Simulation summary

At the HSEsol level, Mo4W3 [I4/mmm, No. 139] shows a volume of 15.3 Å³ per atom. At the OFR2 level, Cu4Pd5 [I4/mmm, No. 139] (remark: doubtful: it includes the strain energy of another functional's geometry) shows a formation energy of -0.07 eV per atom. According to HSE06@PBE, Ba2YTaO6 [P4/mmm] has a theoretical band gap of 2.60 eV. As measured, Ba2YTaO6 (Fm-3m) has a band gap of 4.6 eV (powder, diffuse reflectance). According to r2SCAN meta-GGA, TiZrHf2N4 [C2/m, No. 12] (biaxially strained by +1.5% in the (100) plane) has a volume of 11.4 Å³ per atom.